DFT results

Task: estimate the LDA result for Ga2InAs2Sb (space group P3m1).
Answer: cell volume per atom 26.1 A^3/atom

Task: estimate the r2SCAN+SOC result for Al2Ru (space group P4/mmm).
Answer: cell volume per atom 16.7 A^3/atom

Task: estimate the HSE12s result for NaCl-type gallium monophosphide.
Answer: cell volume per atom 16.7 A^3/atom
As measured, GaP (F-43m) has a volume of 20.24 Å³/atom (diffraction).

Q: What does vdW-DF2 give for GaPdSc (space group P-6m2)?
A: The cell volume per atom is 19.0 A^3/atom.

Task: estimate the PBEsol result for Nb3Zr4 (space group I4/mmm).
Answer: cell volume per atom 19.8 A^3/atom

Q: What does SOGGA11 give for dizinc stannate (space group I-42d)?
A: The cell volume per atom is 14.1 A^3/atom.

Task: estimate the r2SCAN result for AlGa3NAs3 (space group Pm).
Answer: cell volume per atom 19.2 A^3/atom

Task: estimate the PET-OMAD-S (machine-learned potential) result for AlInSc2N4 (space group R3m) (biaxially strained by +1.5% in the (0001) plane).
Answer: cell volume per atom 11.0 A^3/atom

Task: estimate the PBEsol result for Ta2CuAgAl2 (space group C2/m).
Answer: cell volume per atom 15.1 A^3/atom

Task: estimate the PBEsol result for ZnRuNb2 (space group P4/mmm).
Answer: cell volume per atom 15.6 A^3/atom

Q: What does HSE06 give for Au2KP2 (space group I4/mmm)?
A: The cell volume per atom is 19.8 A^3/atom.

Task: estimate the PBEsol result for Cd2ZnRh6Ba3 (space group C2/m) (remark: doubtful: it relaxed to a cell whose proportions differ from the given one's by over 8%).
Answer: cell volume per atom 24.2 A^3/atom

Q: What does PET-OMat-S (machine-learned potential) give for antifluorite Li2Te (space group Fm-3m)?
A: The cell volume per atom is 23.0 A^3/atom.
Experimentally, it has a volume of 22.93 Å³/atom (diffraction).

Q: What does r2SCAN give for PbCsCO3F (space group P-6m2)?
A: The cell volume per atom is 18.1 A^3/atom.
In experiments on it, the volume is 18.35 Å³/atom (293 K, diffraction).

Task: estimate the PBEsol result for Fr2Tl3InCl6 (space group Amm2) (remark: doubtful: the cells may differ in a second way, such as a distortion that only some of them made, so their differences needn't come from the stated change).
Answer: cell volume per atom 36.1 A^3/atom

Q: What does PBEsol give for Sc4CdP4S (space group R3m)?
A: The cell volume per atom is 25.1 A^3/atom.

Q: What does MACE-MPA-0 (machine-learned potential) give for Al3PtTa2 (space group R-3m)?
A: The cell volume per atom is 15.5 A^3/atom.

Task: estimate the LDA result for TlAgSe2 (space group R-3m).
Answer: cell volume per atom 22.1 A^3/atom
Measurements on TlAgSe2 (P-31m) find a volume of 28.01 Å³/atom (diffraction).

Q: What does LDA give for caesium lead bromide (space group R-3c) (biaxially strained by +1.5% in the (0001) plane)?
A: The cell volume per atom is 37.5 A^3/atom.
In the lab, unstrained CsPbBr3 (Pnma) shows a volume of 39.83 Å³/atom (diffraction).

Task: estimate the LDA result for RhIrBaC2 (space group I-4m2).
Answer: cell volume per atom 15.5 A^3/atom

Task: estimate the optB88-vdW result for Pt3SnZrSe10 (space group P3m1).
Answer: cell volume per atom 23.9 A^3/atom

Q: What does PBEsol give for Sn3Rh3Zr3Li2Na (space group Imm2) (at 9 GPa)?
A: The cell volume per atom is 15.8 A^3/atom.

Q: What does PBEsol give for Al2B4As3Sb3 (space group P3m1)?
A: The cell volume per atom is 18.7 A^3/atom.

Task: estimate the r2SCAN result for PdOsP (space group F-43m).
Answer: cell volume per atom 14.4 A^3/atom